Computed values

Task: estimate the PET-OMat-S (machine-learned potential) result for FeNbO4 (F222).
Answer: cell volume per atom 12.9 Å3/atom
Experimentally, FeNbO4 (P2/c) has a volume of 10.82 Å³/atom (diffraction).

Q: What does optPBE-vdW give for triclinic CuNb<sub>2</sub>O<sub>6</sub> (P-1, #2) (remark: not the ground state)?
A: The cell volume per atom is 12.8 Å3/atom.
In the lab, CuNb2O6 (Pbcn) shows a volume of 11.26 Å³/atom (diffraction).

Task: estimate the Stillinger-Weber (force field) result for triclinic Cd<sub>4</sub>ZnHgSe<sub>6</sub> (P1, #1).
Answer: cell volume per atom 26.9 Å3/atom

Q: What does rVV10 give for rhombohedral SnHg<sub>4</sub>Se<sub>4</sub>Te (R3m, #160) (remark: doubtful: two programs disagree under rVV10)?
A: The cell volume per atom is 26.5 Å3/atom.

Q: What does SevenNet-l3i5 (machine-learned potential) give for orthorhombic Ru<sub>2</sub>O<sub>3</sub> (Immm, #71)?
A: The cell volume per atom is 11.4 Å3/atom.

Q: What does r²SCAN0 give for orthorhombic AgInSTe (I2<sub>1</sub>2<sub>1</sub>2<sub>1</sub>, #24)?
A: The cell volume per atom is 28.7 Å3/atom.

Task: estimate the DFT-LDA result for triclinic Ge<sub>3</sub>Se<sub>4</sub>O<sub>2</sub> (P1, #1) (ε<sub>biax</sub> = +1.2% in the (010) plane).
Answer: cell volume per atom 22.2 Å3/atom

Task: estimate the r2SCAN meta-GGA result for rhombohedral Al<sub>4</sub>BP<sub>5</sub> (R3m, #160).
Answer: cell volume per atom 18.9 Å3/atom

Task: estimate the vdW-DF2 result for Cs3RbCu2As2 (Pm).
Answer: cell volume per atom 37.3 Å3/atom

Q: What does GGA-PBEsol give for cubic Nb<sub>3</sub>W (Pm-3n, #223)?
A: The cell volume per atom is 17.3 Å3/atom.

Q: What does MACE-MPA-0 (machine-learned potential) give for orthorhombic Ti<sub>3</sub>InB<sub>4</sub> (Pmmm, #47)?
A: The cell volume per atom is 11.0 Å3/atom.

Q: What does EAM (force field) give for orthorhombic CoCuPt<sub>8</sub> (Cmmm, #65)?
A: The cell volume per atom is 14.2 Å3/atom.

Q: What does r2SCAN meta-GGA give for orthorhombic Sn<sub>2</sub>CN<sub>4</sub> (Aea2, #41) ([001] axis strained uniaxially by +2.4%)?
A: The cell volume per atom is 19.4 Å3/atom.

Task: estimate the HSE06 hybrid DFT result for orthorhombic Sr<sub>2</sub>Au (Pnnm, #58) (ε<sub>biax</sub> = +1.2% in the (010) plane).
Answer: cell volume per atom 43.2 Å3/atom

Q: What does GGA-PBEsol give for CsSnTeS2 (P1)?
A: The cell volume per atom is 35.4 Å3/atom.

Task: estimate the r²SCAN+SOC result for hexagonal BaSrMg<sub>4</sub>Ag<sub>6</sub> (P6/mmm, #191).
Answer: cell volume per atom 23.3 Å3/atom

Task: estimate the HISS+SOC result for orthorhombic Rh<sub>2</sub>CdHg<sub>3</sub> (Cmmm, #65) ([010] axis strained uniaxially by +3%).
Answer: cell volume per atom 17.8 Å3/atom

Task: estimate the PBEsol+U result for rhombohedral Ba<sub>2</sub>AgO<sub>2</sub>Br (R-3m, #166).
Answer: cell volume per atom 26.0 Å3/atom

Task: estimate the PET-OMAD-S (machine-learned potential) result for tetragonal Hf<sub>2</sub>Ti<sub>2</sub>O (P4/mmm, #123).
Answer: cell volume per atom 15.6 Å3/atom

Q: What does HSE06 hybrid DFT give for cubic FeIr<sub>7</sub> (Fm-3m, #225) (remark: not the ground state)?
A: The cell volume per atom is 13.9 Å3/atom.

Task: estimate the r2SCAN meta-GGA result for Heusler TiPd<sub>2</sub>In.
Answer: cell volume per atom 16.5 Å3/atom

Q: What does HSE06 hybrid DFT give for monoclinic In<sub>5</sub>P<sub>4</sub>Sb (Cm, #8) ([100] axis strained uniaxially by +1%)?
A: The cell volume per atom is 27.5 Å3/atom.

Q: What does GGA-PBEsol give for trigonal ZrTi<sub>2</sub>Os<sub>3</sub> (P-3m1, #164)?
A: The cell volume per atom is 15.3 Å3/atom.

Task: estimate the SevenNet-l3i5 (machine-learned potential) result for tetragonal Ta<sub>8</sub>Ir (I4/mmm, #139).
Answer: cell volume per atom 17.8 Å3/atom

Task: estimate the AM05 result for rock salt CdSe (ε<sub>biax</sub> = +1.2% in the (110) plane).
Answer: cell volume per atom 22.8 Å3/atom
As measured, unstrained CdSe (P63mc) has a volume of 28.05 Å³/atom (diffraction).

Task: estimate the HSE06 hybrid DFT result for orthorhombic HgZn<sub>3</sub>SeTe<sub>3</sub> (Pmm2, #25).
Answer: cell volume per atom 28.9 Å3/atom

Q: What does r2SCAN meta-GGA give for chalcopyrite CuAlS<sub>2</sub> ([001] axis strained uniaxially by +3%)?
A: The cell volume per atom is 18.5 Å3/atom.
Experimentally, unstrained CuAlS2 (I-42d) has a volume of 18.38 Å³/atom (diffraction).

Task: estimate the HSE06 hybrid DFT result for Cs2MgH4 (I4/mmm).
Answer: cell volume per atom 19.8 Å3/atom
Experiment gives Cs2MgH4 (Pnma) a volume of 23.59 Å³/atom (diffraction).

Task: estimate the r2SCAN meta-GGA result for trigonal TlCdRhCl<sub>6</sub> (P312, #149).
Answer: cell volume per atom 28.5 Å3/atom

Q: What does PET-OMat-S (machine-learned potential) give for rhombohedral CdZn<sub>3</sub>Se<sub>2</sub>Te<sub>2</sub> (R3m, #160) ([11-20] axis strained uniaxially by +1.5%)?
A: The cell volume per atom is 28.3 Å3/atom.

Task: estimate the HSE06 hybrid DFT result for orthorhombic BaLaCuS<sub>3</sub> (Cmcm, #63).
Answer: cell volume per atom 25.3 Å3/atom

Q: What does r2SCAN meta-GGA give for rhombohedral InAl<sub>7</sub>As<sub>5</sub>Bi<sub>3</sub> (R3m, #160)?
A: The cell volume per atom is 26.8 Å3/atom.